Computed values

DFT-HSE06 run on BeGaAlSe4 in I-4, +0.8% (001) biaxial strain finished: cell volume per atom = 22.7 Å^3/atom
HISS run on Ti2V3C4 in C2/m, at 4 gigapascals finished: cell volume per atom = 9.8 Å^3/atom
PET-OMAD-S (machine-learned potential) run on LiRhPdZn in F-43m finished: bulk modulus K = 138 GPa
DFT-PBEsol run on In3AlSb3As in Cm (remark: without LO-TO splitting) finished: top zone-centre optical mode = 318 cm⁻¹
AM05 run on BaNbRhAs2 in I-4m2 finished: cell volume per atom = 22.0 Å^3/atom
DFT (LDA) run on Ag2AuTlTiO4 in P-42m finished: calculated bandgap = 0.25 eV
DFT-HSE06 run on Ru4NiAl5 in P4/mmm finished: density of states N(E) averaged over approximately E_F ± 0.2 eV = 0.467 states/eV per atom
SevenNet-0 (machine-learned potential) run on Cs2SnI3Br in I4mm (remark: without LO-TO splitting) finished: top zone-centre optical mode = 110 cm⁻¹
DFT-PBEsol run on Sn3Ge3Se2Te4 in Cm finished: average distance from Se to its 3 nearest neighbors = 2.860 angstrom
DFT-HSE06 run on L12 TaCo3 finished: lowest zone-center optical phonon frequency (negative if imaginary) = 179.1 cm⁻¹
PET-OMat-S (machine-learned potential) run on MgSc2Pt2 in Immm finished: bulk modulus K = 110 GPa
PET-OMAD-S (machine-learned potential) run on VPd2Ag in P4/mmm finished: bulk modulus K = 169 GPa
DFT-HSE06 run on NiPtAl2 in P4/mmm, ε_[001] = -0.8%, uniaxial finished: cell volume per atom = 13.2 Å^3/atom
DFT-PBEsol run on La6N4SeS in C2/m finished: lowest zone-center optical phonon frequency (negative if imaginary) = 78.33 cm⁻¹
r2SCAN+D4 run on Be2CdSe2Te in Cmc21 finished: ε(0) = 9.7
DFT-r2SCAN run on SrZn2 in I41/amd finished: cell volume per atom = 25.3 Å^3/atom [observed: SrZn2 (Imma): volume = 24.28 Å³/atom (diffraction)]